With G0W0 with the Bethe-Salpeter equation (from r2SCAN), we obtain for Ba1 La2 O5 Zn1 (I4/mcm, no. 140) an energy of the lowest direct exciton by G0W0 and the Bethe-Salpeter equation of 5.12 eV and a calculated binding energy of the exciton that the optical gap counts of 0.49 eV.
Calculations on Cs2SbF5 (Cmcm) with DD-r2SCANH with spin-orbit coupling yield an excess of the least direct gap over the band gap by DD-r2SCANH of 0.05 eV.
Calculations on Ag3AuO2 (R-3m) with DD-RSH-CAM with spin-orbit coupling yield a calculated excess of the least direct gap over the band gap by DD-RSH-CAM of 0.05 eV.
Calculations on Ba11 Mg1 O16 Sr4 (I4/mmm, no. 139) with r2SCAN0 yield a net moment of 0.00 μB per atom.
With r2SCAN, we obtain for the (021) facet of Ag2 In3 Sr3 (Cmcm, no. 63) a surface energy of 0.64 J/m².
With HSE06, we obtain for paraguanajuatite (bismuth selenide) a calculated least direct gap of 0.88 eV and a calculated band gap with spin-orbit coupling of 0.16 eV. When it is measured, the band gap is 0.3 eV (298 K) and the band gap is 0.27 eV (tetradymite, 298 K).
Calculations on Ba3 Lu4 O9 (R3, no. 146) with HSE06 yield a calculated least direct gap of 5.00 eV. Experimentally, Ba3 Lu4 O9 (R3) has a band gap of 5.64 eV (powder, diffuse reflectance).
Calculations on the (111) surface of L12 Cu3Au (Pm-3m) (sites: 1) with RPA, on RPBE's structures yield an adsorption energy of H2O in the RPA of -0.14 eV, an adsorption energy of NH3 in the RPA of -0.52 eV and an adsorption energy of H2O less that of NH3 in the RPA of 0.37 eV.
Calculations on the (211) facet of C1 Ga1 Sm3 (Pm-3m, no. 221) with r2SCAN yield a work function of 2.93 eV.
With HSE06, we obtain for Ga4 Ge1 Sb2 Se1 (I-42m, no. 121) a calculated band gap of 0.65 eV.
Calculations on herzenbergite (tin monosulfide) with G0W0 with spin-orbit coupling yield a calculated band gap of 1.36 eV. In the lab, SnS (Pnma) shows a band gap of 1.05 eV (alpha-SnS, orthorhombic Pnma).
With r2SCAN, we obtain for Ce1 N4 Nb2 (Cmcm, no. 63) a density of 7.49 g/cm³, an energy above competing phases of 11 meV/atom, a cohesive energy of 6.57 eV/atom and a states at Fermi level of 0.50 per eV per atom.
Calculations on Bi2 Ge1 In4 Te1 (I-42m, no. 121) with r2SCAN+rVV10 yield a density of 6.38 g/cm³, an energy above competing phases of 15 meV/atom, a cohesive energy of 2.88 eV/atom and a states at Fermi level of 0.00 per eV per atom.
Calculations on Cr1 O6 Sm1 Te1 (P-31c, no. 163) with r2SCAN+U+rVV10 yield a shear modulus of 74 GPa and a Young's modulus of 193 GPa.
Calculations on orthorhombic germanium monosulfide with optB86b-vdW yield a net moment of 0.00 μB per atom.
Calculations on CrB-type nickel monoboride with r2SCAN yield an energy of formation of -0.24 eV per atom. In the lab, it shows a formation enthalpy of -46 kJ/mol (quoted from thermochemical reference data).
With r2SCAN, we obtain for the (31-2) facet of Cd1 Cu1 Ga1 Te3 (Cm, no. 8) a surface energy of 0.37 J/m².
With r2SCAN, we obtain for Mg1 P1 Pt5 (P4/mmm, no. 123) a shear modulus of 82 GPa and a Young's modulus of 220 GPa.
Calculations on Co4 Ge4 Zr3 (Immm, no. 71) with r2SCAN yield a shear modulus of 91 GPa and a Young's modulus of 228 GPa.
With r2SCANh, we obtain for Ag2Al2SeS3 (C2) a calculated least direct gap of 2.99 eV, a calculated band gap with spin-orbit coupling of 2.94 eV, a density of 4.20 g/cm³ and an energy above competing phases of 4 meV/atom.
Calculations on Ge1 Mn1 Nb1 (P-62m, no. 189) with r2SCAN yield a volume of 15.4 Å³ per atom. Experiment gives it a volume of 14.94 Å³/atom (diffraction).
With r2SCAN, we obtain for Hg3 Pd5 (Cmmm, no. 65) a bulk modulus of 139 GPa.
Calculations on Al8 Mg8 N8 O7 Se1 (P1, no. 1) with HSE06 yield a calculated band gap of 4.09 eV.
Calculations on the (010) surface of GaAlO3 (Pna21) with r2SCAN+rVV10 yield an ionization potential of 7.42 eV.